Q: What does PBEsol0 give for CdAlAsO in Pca2₁?
A: The atomic volume is 18.3 A^3/atom.

Q: What does PBEsol give for sulfur trioxide in P6₃22?
A: The atomic volume is 7.4 A^3/atom.
As measured, SO3 (Pna21) has a volume of 14.49 Å³/atom (diffraction).

Q: What does PET-OMat-S (machine-learned potential) give for ordered Sn₀.₅Ge₀.₅ in P3m1 (at 1.5 GPa)?
A: The atomic volume is 29.3 A^3/atom.

Q: What does HSE06 give for Ti₂Nb₂C₃N in Cmmm?
A: The atomic volume is 10.4 A^3/atom.

Task: estimate the PBEsol result for AuAsS in Pnma.
Answer: atomic volume 22.3 A^3/atom

Task: estimate the AM05 result for YLuV₂O₈ in I4̄.
Answer: atomic volume 11.5 A^3/atom

Q: What does HSE06+D3(BJ) give for I₃BrCl₄ in Pm?
A: The atomic volume is 35.6 A^3/atom.

Q: What does PBEsol give for wurtsalt ZnZrN₂ (-1.5% biaxial strain in the (0001) plane)?
A: The atomic volume is 11.8 A^3/atom.

Task: estimate the r2SCAN result for In₄NAs₂P in P3m1.
Answer: atomic volume 24.4 A^3/atom

Task: estimate the PBEsol result for Sr2TiAlO6 in Fm-3m.
Answer: atomic volume 11.4 A^3/atom

Q: What does HISS give for Ba₃PtO₄ in I4/mmm?
A: The atomic volume is 18.0 A^3/atom.

Task: estimate the r2SCAN result for MgPtAs in F4̄3m.
Answer: atomic volume 18.5 A^3/atom

Task: estimate the PBEsol result for lanthanum oxide in P4₂/mcm.
Answer: atomic volume 18.3 A^3/atom
Measurements on La2O3 (Ia-3) find a volume of 18.62 Å³/atom (diffraction).

Q: What does MACE-MPA-0 (machine-learned potential) give for pyrochlore Lu₂Zr₂O₇?
A: The atomic volume is 13.0 A^3/atom.

Task: estimate the HSE06 result for Cs2SnCl4Br2 in I4/mmm.
Answer: atomic volume 35.3 A^3/atom

Q: What does HSE06 give for Mg3Mn2HgS6 in P3m1 (remark: not the ground state)?
A: The atomic volume is 23.2 A^3/atom.